Calculated properties

| compound | space group | system | theory | result | lab value |
|---|---|---|---|---|---|
| NaInTe₂ | I4/mcm | structure from r2SCAN with the rVV10 vdW correction | DD-RSH-CAM with spin-orbit coupling | calculated E_g 1.5 eV | - |
| bixbyite Y₂O₃ | - | - | vdW-DF3-opt2 | cell volume per atom 15 Å3/atom | volume = 14.89 Å³/atom (diffraction) |
| Nb₃Au | Pm3̄n | - | optB86b-vdW | formation energy from the elements -0.1 eV per atom | - |
| ScF3 | Pm-3m | - | HSEsol | optical permittivity ε_opt 2.03 | - |